Simulation summary

Within MACE-MPA-0 (machine-learned potential), TaN (P-62m) is found to have a volume of 11.2 Å³/atom. Measurements on it find a volume of 11.34 Å³/atom (diffraction).
Within DFT-PBE, C3 Hf1 Ta1 V1 (P3m1) is found to have a calculated band gap of 0.00 eV.
cubic perovskite BaFeO3 was studied in RPBE, where its net magnetic moment equals 0.75 μB/atom. Measurements on it find a saturation moment per atom of 0.7 μB (cubic perovskite, powder, in a saturating field, magnetisation).
Within MACE-MPA-0 (machine-learned potential), Ba2 Mn1 O6 Sn1 (P-3m1) (-1% [0001] uniaxial strain) is found to have an energy relative to the unstrained cell of 0.964 meV/atom and a uniaxial stress, positive in tension of -1.988 GPa.
Al2 In1 N4 Y1 (P2/m) (same cell size and shape as YSc2InN4) was studied in DFT (r2SCAN), where its calculated band gap equals 0.92 eV.
Within PBE+D3(BJ), S1 Te1 W1 (R3m) (at a pressure of 2 GPa) is found to have a lattice constant a of 3.306 Å, a lattice constant c of 18.93 Å, a density of 9.548 g/cm³, a mean distance to the nearest neighbour of 2.515 Å, a shortest distance from Te to its first shell of neighbours of 2.711 Å and a longest distance from Te to its first shell of neighbours of 2.711 Å.
Fe1 O4 V1 (Cmmm) was studied in DFT (LDA), where its net magnetic moment equals 0.25 μB/atom.
F9 Mn1 Ni2 Rb3 (P6_3/mmc) was studied in PBE+U, where its net magnetic moment equals 0.00 μB/atom.
Au1 Pt1 (P-6m2) was studied in DFT-PBE, where its density equals 19.28 g/cm³, its mean distance to the nearest neighbour equals 2.829 Å, its lattice constant a equals 2.829 Å, its lattice constant c equals 4.872 Å and its shortest distance from Au to another atom equals 2.829 Å.
Al1 Ir3 (Pm-3m) was studied in DFT-PBEsol, where its density of states within about 0.2 eV of the Fermi level equals 1.019 states/eV per atom and its mean Fermi velocity equals 3.416 10⁵ m/s.
Bi1 O3 Sc1 (R3c) (biaxial ε_∥ = -1%, (0001) plane) was studied in LDA+SOC, where its calculated band gap equals 2.68 eV.
Within DFT-PBE, Bi1 In1 Ni2 Sb2 (R3m) (same cell size and shape as InAu2BiSb2) is found to have a mean distance to the nearest neighbour of 2.750 Å.
Cu1 Fe5 Se6 (P-3m1) was studied in DFT-PBEsol, where its formation energy equals -0.13 eV/atom.
Within DFT-PBE, ScHf3 (P63/mmc) (-0.8% uniaxial strain along [0001]) is found to have a mean transverse strain of 0.196 %.
Within DFT (r2SCAN), N2 Sn1 Zn1 (P-6m2) is found to have a density of states within about 0.2 eV of the Fermi level of 0.235 states/eV per atom.
Fe6GeAs (R-3m) (on the lattice of Ru6GeAs) was studied in DFT-PBE, where its net magnetic moment equals 1.87 μB/atom.
Al5 As2 Sb3 (I-4m2) was studied in DFT-PBE, where its calculated smallest direct gap equals 1.056 eV.
O6 Pb1 Sr1 Ti2 (Amm2) (biaxial ε_∥ = -2%, (001) plane) was studied in DFT-PBE, where its calculated smallest direct gap equals 2.046 eV.
O8 Ta2 Ti1 V1 (Imm2) was studied in DFT-PBE, where its density of states within about 0.4 eV of the Fermi level equals 0.396 states/eV per atom, its spin polarisation near the Fermi level equals 75.08 % and its largest spin moment on one atom equals 2.033 μB.
Cd3 Se4 Zn1 (P-43m) was studied in HSE06@PBE, where its calculated smallest direct gap equals 1.431 eV.
ilmenite-type ZnSnO3 (R-3) was studied in rigid-ion Morse (force field), where its energy relative to the R3c structure equals 87.30 meV/atom.
Within DFT-PBE, Ti2N (R-3m) is found to have a density of 4.829 g/cm³, a mean distance to the nearest neighbour of 2.077 Å, a lattice constant a of 3.021 Å, a lattice constant c of 14.32 Å and a mean distance from the Ti site to its 3 nearest neighbours of 2.077 Å. As measured, Ti2N (P42/mnm) has a density of 4.91 g/cm³ (X-ray density).
Within DFT (r2SCAN), bcc In is found to have a density of states within about 0.2 eV of the Fermi level of 0.453 states/eV per atom and a mean Fermi velocity of 15.57 10⁵ m/s.
fcc Ru was studied in DFT-PBEsol, where its density of states within about 0.2 eV of the Fermi level equals 1.045 states/eV per atom, its mean Fermi velocity equals 6.956 10⁵ m/s, its shear modulus (Hill average) equals 208.4 GPa, its Young's modulus (Hill average) equals 520.3 GPa, its energy relative to the hcp structure equals 113.0 meV/atom and its Poisson's ratio (Hill average) equals 0.248. In the lab, Ru (P63/mmc) shows a Young's modulus of 430 GPa. In the lab, Ru (hcp, P63/mmc) shows a shear modulus of 173 GPa and a Poisson's ratio of 0.251.